Simulation summary

compound  space group  system  functional  remark  result  measured
Heusler AlCu2Ti  -  +1.6% biaxial strain in the (001) plane  r2SCAN meta-GGA  -  density of states within about 0.2 eV of the Fermi level 0.405 states/eV per atom; mean Fermi velocity 5.182 10⁵ m/s; energy relative to the unstrained cell 2.604 meV/atom; mean in-plane stress, positive in tension 2.350 GPa  -
CdCu4Sc  F-43m  -  DFT-LDA  -  density of states within about 0.2 eV of the Fermi level 0.489 states/eV per atom  -
Re3Si4  I4/mmm  at 4 GPa  HISS+SOC  -  density of states within about 0.2 eV of the Fermi level 0.285 states/eV per atom  -
SnZnCu2SeTe3  Cm  -  vdW-DF2  -  density of states within about 0.2 eV of the Fermi level 0.218 states/eV per atom  -
VTaNb2C4  R-3m  -  r²SCAN+SOC  -  density of states within about 0.2 eV of the Fermi level 0.404 states/eV per atom  -
Fe4Y2Si3Ge  Amm2  -2.4% biaxial strain in the (001) plane  DFT-LDA  -  density of states within about 0.2 eV of the Fermi level 0.994 states/eV per atom  -
L12 PdPt3  -  -  r2SCAN meta-GGA  -  density of states within about 0.2 eV of the Fermi level 1.744 states/eV per atom; Drude plasma energy (mean over directions) 7.638 eV; resistivity times mean free path, ρλ (mean over directions) 4.403 10⁻¹⁶ Ω m²  -
InHBrI  R3m  -  rev-vdW-DF2  -  density of states within about 0.2 eV of the Fermi level 0.552 states/eV per atom; mean Fermi velocity 3.662 10⁵ m/s  -
ZnCo4  I4/m  -  r²SCAN+SOC  -  density of states within about 0.2 eV of the Fermi level 0.703 states/eV per atom; largest spin moment on one atom 1.798 μB; largest orbital moment on one atom, in size 0.074 μB  -
CrTi2  Cmcm  -0.5% biaxial strain in the (001) plane  SOGGA  -  density of states within about 0.2 eV of the Fermi level 1.418 states/eV per atom; energy relative to the unstrained cell 0.261 meV/atom; mean in-plane stress, positive in tension -0.927 GPa  -
TaZr3C4  Pm-3m  -  HSE03  -  density of states within about 0.2 eV of the Fermi level 0.162 states/eV per atom  -
CuGeSbTe  R3m  -  r2SCAN meta-GGA  -  density of states within about 0.2 eV of the Fermi level 0.178 states/eV per atom; mean Fermi velocity 5.013 10⁵ m/s  -
Zn2NiCo  P4/mmm  -  DFT (PBEsol)  -  density of states within about 0.2 eV of the Fermi level 0.627 states/eV per atom; mean Fermi velocity 2.964 10⁵ m/s; shear modulus (Hill average) 76.25 GPa; Young's modulus (Hill average) 200.6 GPa; elastic constant C11 321.8 GPa; elastic constant C12 60.34 GPa  -
NbSe2 (niobium(IV) selenide)  P63/mmc  on the lattice of CuSe2  r2SCAN meta-GGA  -  density of states within about 0.2 eV of the Fermi level 0.918 states/eV per atom; Drude plasma energy (mean over directions) 3.835 eV; Drude plasma energy (in the basal plane) 3.818 eV; Drude plasma energy (along c) 3.869 eV; resistivity times mean free path, ρλ (mean over directions) 12.38 10⁻¹⁶ Ω m²; resistivity times mean free path, ρλ (in the basal plane) 13.00 10⁻¹⁶ Ω m²  NbSe2 (P63/mmc): plasma energy = 2.71 eV (in the basal plane, from the integrated optical conductivity, on a single crystal); unstrained NbSe2 (P63/mmc): plasma energy = 1.21 eV (along c, conductivity sum rule to 8)
BiInScO2  I4mm  +1.2% biaxial strain in the (001) plane  r2SCAN meta-GGA  -  density of states within about 0.2 eV of the Fermi level 0.202 states/eV per atom; energy relative to the unstrained cell 3.255 meV/atom; mean in-plane stress, positive in tension 2.287 GPa  -
Zn3GaCu2  P-4m2  -  WC  -  density of states within about 0.2 eV of the Fermi level 0.321 states/eV per atom  -
AlGa2P2As  P-3m1  at 3 GPa  HSE06 hybrid DFT  -  density of states within about 0.2 eV of the Fermi level 0.274 states/eV per atom  -
AuPtTi6  Pm-3  on the lattice of Ti6PtIn  LDA+SOC  -  density of states within about 0.2 eV of the Fermi level 1.244 states/eV per atom  -
HfTaCu  P4/mmm  -  DFT (PBEsol)  -  density of states within about 0.2 eV of the Fermi level 0.988 states/eV per atom; shear modulus (Hill average) 36.06 GPa; Young's modulus (Hill average) 100.7 GPa; elastic constant C11 188.5 GPa; elastic constant C12 146.9 GPa; elastic constant C13 152.2 GPa  -
ordered Ge0.1Sn0.9  R3m  -1.5% biaxial strain in the (0001) plane  r2SCAN meta-GGA  -  density of states within about 0.2 eV of the Fermi level 0.048 states/eV per atom; energy relative to the unstrained cell 4.870 meV/atom; mean in-plane stress, positive in tension -1.561 GPa  -
BiTiS2  P-6m2  +1.8% shear strain between [11-20] and [0001]  DFT (PBEsol)  -  density of states within about 0.2 eV of the Fermi level 0.658 states/eV per atom; spin polarisation near the Fermi level -3.68 %; largest spin moment on one atom 0.247 μB; energy relative to the unstrained cell 0.124 meV/atom; shear stress 0.111 GPa  -
HfFe5  F-43m  +2.4% uniaxial strain along [110]  DFT (PBEsol)  -  density of states within about 0.2 eV of the Fermi level 0.843 states/eV per atom; spin polarisation near the Fermi level -21.36 %; largest spin moment on one atom 2.840 μB; energy relative to the unstrained cell 4.956 meV/atom; uniaxial stress, positive in tension 5.413 GPa  -
In2Y2S  R-3m  +2% biaxial strain in the (0001) plane  HSE06 hybrid DFT  -  density of states within about 0.2 eV of the Fermi level 0.493 states/eV per atom; energy relative to the unstrained cell 5.284 meV/atom; mean in-plane stress, positive in tension 1.505 GPa  -
W3Pd  Pm-3n  -  rSCAN  -  density of states within about 0.2 eV of the Fermi level 0.910 states/eV per atom  -
PdHfSi  P-62m  -  r2SCAN meta-GGA  -  density of states within about 0.2 eV of the Fermi level 0.348 states/eV per atom; shear modulus (Hill average) 84.32 GPa; Young's modulus (Hill average) 218.8 GPa; energy relative to the Pnma structure 47.73 meV/atom; Poisson's ratio (Hill average) 0.297; longitudinal speed of sound in a polycrystal 5.204 km/s  -
Fe2V  I4/mmm  -  r²SCAN+SOC  doubtful  density of states within about 0.2 eV of the Fermi level 0.435 states/eV per atom; largest spin moment on one atom 2.595 μB; largest orbital moment on one atom, in size 0.043 μB  -
Ca2N2S  C2/c  +1.6% uniaxial strain along [010], other dimensions held  DFT-LDA  -  density of states within about 0.2 eV of the Fermi level 0.523 states/eV per atom  -
BiTl3Se4  I4/mmm  -  HSEsol  -  density of states within about 0.2 eV of the Fermi level 0.401 states/eV per atom  -
SrAgCuSi2  I-4m2  -  rMS-RPBEl  -  density of states within about 0.2 eV of the Fermi level 0.309 states/eV per atom  -
Mg2Fe  Cmcm  -  HSE06 hybrid DFT  -  density of states within about 0.2 eV of the Fermi level 0.428 states/eV per atom; spin polarisation near the Fermi level -22.45 %; largest spin moment on one atom 3.137 μB  -
Ga2ZrHf5N2  Amm2  -  r²SCAN+SOC  -  density of states within about 0.2 eV of the Fermi level 0.478 states/eV per atom  -
V3S4Se2  P3m1  on the lattice of Sn3S4Se2  PBEsol+SOC  -  density of states within about 0.2 eV of the Fermi level 1.196 states/eV per atom; largest spin moment on one atom 1.366 μB; largest orbital moment on one atom, in size 0.030 μB  -